Simulation summary

| Crystal | Symmetry | Method | Predicted Stokes shift ΔS of the Ce³⁺ activator [eV] | Estimated FWHM of each of the two Ce³⁺ emission bands at 300 K [meV] |
|---|---|---|---|---|
| perovskite lanthanum lutetium oxide | - | an estimate of Ce³⁺'s light (r2SCAN+U ΔSCF and a learned potential's force constants) | 0.31 | 219 |
| orthorhombic BaI₃In | Pnma, No. 62 | an estimate of Ce³⁺'s light (PBEsol ΔSCF and a learned potential's force constants) | 0.25 | 189 |